DFT results

[EAM (force field)] Ni in Im-3m: V/N = 11.0 A^3/atom; vs lab value: Ni (Fm-3m): volume = 10.94 Å³/atom (diffraction)
[MACE-MPA-0 (machine-learned potential)] PtRuRe2Si2 in Pmn21, +0.8% (010) biaxial strain: energy difference ΔE with respect to the unstrained lattice = 1.043 meV/atom, mean in-plane stress σ∥ (positive = tensile) = 1.456 GPa
[PBE] chalcopyrite ZnSiP2 in I-42d: calculated Eg = 1.28 eV; vs lab value: band gap = 2.13 eV (chalcopyrite, 300 K, pseudodirect, undoped)
[PBE] Ta2O5 in I4/mmm (remark: doubtful: it includes the strain energy of another functional's geometry): energy relative to the Cmmm phase = 112.8 meV/atom
[PBE] In3AlO6 in R3: conduction-band effective mass = 0.21 m0
[PBEsol] SnCu in P6/mmm, -1.2% (0001) biaxial strain: out-of-plane strain normal to (0001) = 1.841 %
[mBJ] ZnMgGe2O6 in R3, +2.4% strain applied along the [11-20] axis (remark: doubtful): hole effective mass (harmonic mean over directions) = 2.314 m0
[r2SCAN] GeSi3 in P-4m2, -4.5% (001) biaxial strain: lowest optical phonon frequency at Γ (imaginary shown as negative) = 122.8 cm⁻¹
[PBE] ZnCdS2 in Pmc21: isotropic shear modulus μ (Hill approximation) = 23.20 GPa, VRH Young's modulus = 61.74 GPa, νH = 0.331, speed of sound (longitudinal, polycrystalline) = 4.582 km/s, polycrystalline transverse sound velocity = 2.305 km/s
[r2SCAN+rVV10] NbZrHfSe6 in P3m1, fixed HfZrNbS6 cell: density of states within about 0.2 eV of the Fermi energy = 0.332 states/eV per atom
[PBE+U] Cr3WSr4O12 in P4/mmm: V/N = 12.3 A^3/atom
[PBEsol] MgTi in P-6m2: density of states within about 0.2 eV of the Fermi energy = 1.072 states/eV per atom, mean magnitude of the group velocity on the Fermi surface = 2.639 10⁵ m/s, ΔE relative to the CuPt-type structure = 23.73 meV/atom
[PBE] BaNa2S2 in P-3m1: V/N = 27.5 A^3/atom
[PBEsol] stannite GaZn2CuS4: static εr = 9.8
[MEAM (force field)] Pt2Mo-type Ni2V in Immm, -0.5% (100) biaxial strain (remark: doubtful: it relaxed to a cell whose proportions differ from the given one's by over 8%): V/N = 12.1 A^3/atom; vs lab value: unstrained Ni2V (Immm): volume = 11.57 Å³/atom (diffraction)
[SevenNet-l3i5 (machine-learned potential)] CsHfBr3 in P63/mmc: V/N = 35.7 A^3/atom
[GFN1-xTB (tight binding)] SiGe in Cm: V/N = 23.1 A^3/atom
[PBEsol] AgMo in R-3m: V/N = 15.8 A^3/atom
[HSE06@PBE] AlIn4P5 in Imm2, under 4 GPa pressure: calculated Eg = 1.89 eV; vs lab value: Al0.2In0.8P (P63mc): band gap = 1.8 eV (nanostructure, 300 K, broad cathodoluminescence peak assigned to the shell)
[r2SCAN+SOC] rock-salt InP: density of states within about 0.2 eV of the Fermi energy = 0.502 states/eV per atom, mean magnitude of the group velocity on the Fermi surface = 6.968 10⁵ m/s, isotropic shear modulus μ (Hill approximation) = 43.07 GPa, VRH Young's modulus = 110.7 GPa, elastic stiffness coefficient c11 = 165.4 GPa, elastic stiffness coefficient c12 = 45.83 GPa; vs lab value: InP (F-43m): shear modulus = 33 GPa, Young's modulus = 86 GPa
[PBE+D3] Na5PH2 in P4/mmm: calculated Eg = 0.48 eV
[PBE+D3(BJ)] TaGaS2Se2 in P2/m: density of states within about 0.2 eV of the Fermi energy = 0.196 states/eV per atom
[optB88-vdW] SnPbI4 in R-3m, +1% (0001) biaxial strain: V/N = 44.2 A^3/atom
[LDA] Pt2Ru in P-3m1: density of states within about 0.2 eV of the Fermi energy = 1.323 states/eV per atom, mean magnitude of the group velocity on the Fermi surface = 4.090 10⁵ m/s